DFT results

Calculations on PtCu3 (Pm-3m) with DFT (PBEsol) yield a volume of 12.3 Å³/atom. Calculations on InAl2Sb3 (P3m1) with DFT (LDA) yield a volume of 30.1 Å³/atom. With DFT (PBEsol), we obtain for K1 Nb1 S2 (P6_3/mmc) a volume of 19.5 Å³/atom. When it is measured, the volume is 19.65 Å³/atom (diffraction). With GFN1-xTB (tight binding), we obtain for CuAu-ordered GaP0.5As0.5 (P-4m2) (-2% biaxial strain in the (001) plane) a volume of 22.7 Å³/atom. With PBE+D4, we obtain for Bi2O2Se (bismuth oxyselenide) (I4/mmm) a volume of 18.6 Å³/atom. As measured, it has a volume of 18.49 Å³/atom (diffraction). With DFT (LDA), we obtain for Au1 Lu1 Sn1 (F-43m) a volume of 22.8 Å³/atom. Experimentally, Au1 Lu1 Sn1 (F-43m) has a volume of 23.58 Å³/atom (diffraction). With PW91, we obtain for β-tin Si (I41/amd) a volume of 15.5 Å³/atom. In the lab, Si (Fd-3m) shows a volume of 20.02 Å³/atom (298 K, diffraction). With DFT (PBEsol), we obtain for WC-type NbN (P-6m2) (+1% biaxial strain in the (11-20) plane) a volume of 10.8 Å³/atom. In experiments on unstrained NbN (P-6m2), the volume is 10.44 Å³/atom (diffraction). Calculations on Au5 Ba1 (P6/mmm) with DFT (r2SCAN) yield a volume of 22.2 Å³/atom. Measurements on Au5 Ba1 (P6/mmm) find a volume of 21.23 Å³/atom (diffraction). Calculations on antiperovskite Sc3InC (Pm-3m) with DFT (LDA) yield a volume of 17.6 Å³/atom. Calculations on PbH2 (P42/mnm) with DFT (r2SCAN) yield a volume of 16.0 Å³/atom. Calculations on delafossite ScCuO2 (R-3m) (+1% biaxial strain in the (10-10) plane) with DFT (PBEsol) yield a volume of 12.8 Å³/atom. In the lab, unstrained ScCuO2 (R-3m) shows a volume of 12.75 Å³/atom (diffraction). With DFT (r2SCAN), we obtain for N1 V3 (P6_322) a volume of 11.4 Å³/atom. Calculations on L10 PtZn (at 7.5 GPa) with PET-OMAD-S (machine-learned potential) yield a volume of 13.4 Å³/atom. In experiments on PtZn (P4/mmm) at ambient pressure, the volume is 14.40 Å³/atom (diffraction). Calculations on theta-TaN (P-6m2) (+4.5% uniaxial strain along [0001]) with PET-MAD-S 1.6 (machine-learned potential) yield a volume of 11.1 Å³/atom. When unstrained TaN (P-6m2) is measured, the volume is 10.78 Å³/atom (diffraction). Calculations on GaBPSb (P3m1) (-4.5% uniaxial strain along [0001]) with MACE-MPA-0 (machine-learned potential) yield a volume of 19.3 Å³/atom.